When ZrIn2Ga in I4/mmm (at 1.5 GPa) is calculated with DFT (PBEsol) (remark: without LO-TO splitting), the highest-frequency Γ mode without LO–TO splitting is 197 cm^-1. When orthorhombic GeO4Zn2 in #74 is calculated with rigid-ion Morse (force field), the atomic volume is 10 Å^3/atom. Experiment gives GeO4Zn2 (R-3) a volume of 13.41 Å³/atom (diffraction). When hexagonal Al3As2P in #186 is calculated with DFT (PBEsol) (remark: without LO-TO splitting), the highest-frequency Γ mode without LO–TO splitting is 447 cm^-1. When CuNi3Al4 in Cmmm is calculated with DFT-LDA, the formation energy is -0.6 eV per atom. When Sr2ZrPdO6 in Fm-3m is calculated with MACE-MPA-0+D3(BJ) (machine-learned potential), the ν_VRH is 0.298, the speed of sound (longitudinal, polycrystalline) is 6.349 km s⁻¹, the transverse elastic wave velocity in the polycrystal is 3.402 km s⁻¹ and the θD from elastic constants is 477.7 K. We ran r2SCANh on rhombohedral AlAs3Ga3Sb in #160 (+2.4% shear strain between [0001] and [1-100]) and found that its calculated Eg is 0.8 eV. We ran hybrid DFT (HSE06) on monoclinic Au2Cs2Se4Th in #12 (on the lattice of Rb2ThAu2Se4) and found that its calculated Eg is 1.6 eV. When hexagonal B8MgTa3 in #191 is calculated with PET-OMat-S (machine-learned potential) (remark: without LO-TO splitting), the highest-frequency Γ mode without LO–TO splitting is 826 cm^-1. When cubic AlPdTiZn in #216 is calculated with SevenNet-l3i5 (machine-learned potential), the atomic volume is 15 Å^3/atom. We ran MACE-MPA-0 (machine-learned potential) on tetragonal CdPtW in #129 (+3% biaxial strain in the (001) plane) and found that its atomic volume is 17 Å^3/atom. We ran DFT (r2SCAN) on rhombohedral AgIrS2 in #160 and found that its min. optical phonon freq. at Γ (imag. as negative) is 20.42 cm^-1. When delafossite AgAlO2 in #166 (-0.8% biaxial strain in the (0001) plane) is calculated with DFT (r2SCAN), the calculated Eg^dir is 3.345 eV. We ran SG4 on monoclinic BeSe2Zn in #8 (remark: doubtful: it includes the strain energy of another functional's geometry) and found that its formation energy is -0.7 eV per atom. When CuSe in Pmmn is calculated with r2SCAN+D3(BJ) (remark: without LO-TO splitting), the highest-frequency Γ mode without LO–TO splitting is 248 cm^-1. In the lab, CuSe (hexagonal CuSe, P63/mmc) shows a highest zone-centre phonon of 262 cm⁻¹ (powder, micro-Raman spectroscopy). When monoclinic In2SSe5Y2 in #8 is calculated with rVV10, the formation energy is -1.2 eV per atom. When hexagonal AsN2SbTi4 in #187 is calculated with DFT (PBEsol), the room-temperature resistivity is 24 μΩ-cm. When Cu2CdPbS2Se2 in C2 is calculated with PET-MAD-S 1.6 (machine-learned potential), the min. optical phonon freq. at Γ (imag. as negative) is 57.12 cm^-1. When La2Y2PSbBi2 in P2/m (-1.2% biaxial strain in the (100) plane) is calculated with hybrid DFT (HSE06), the electronic DOS in a window of about ±0.2 eV centered on the Fermi energy is 0.087 states/eV per atom, the E_strained − E_unstrained is 2.895 meV/atom and the direction-averaged in-plane stress σip (positive for tension) is -1.264 GPa. We ran SevenNet-l3i5 (machine-learned potential) on tetragonal AgBaC2 in #123 and found that its min. optical phonon freq. at Γ (imag. as negative) is -152.2 cm^-1. When tetragonal CaSbSn2 in #123 (-3% biaxial strain in the (001) plane) is calculated with PET-OMat-S (machine-learned potential), the min. optical phonon freq. at Γ (imag. as negative) is 42.94 cm^-1. When orthorhombic AuClRb2 in #63 is calculated with DFT (PBEsol) (remark: doubtful: the gap is so narrow that the bands may be inverted), the directionally averaged hole effective mass (harmonic mean) is 0.693 m0. We ran DFT (r2SCAN) on monoclinic OSe3Si2 in #5 and found that its average high-frequency dielectric constant is 4.797 and its long-wavelength refractive index n∞ averaged over polarisation directions is 2.190. We ran DFT (PBEsol) on trigonal BaBiGa in #156 and found that its atomic volume is 33 Å^3/atom. When RuCoGaGe in F-43m is calculated with DFT (r2SCAN), the electronic DOS in a window of about ±0.2 eV centered on the Fermi energy is 0.420 states/eV per atom, the average electron speed at the Fermi level is 2.834 10⁵ m/s, the direction-averaged ωp is 3.826 eV and the mean ρ0 × λ over crystal directions is 20.00 10⁻¹⁶ Ω m².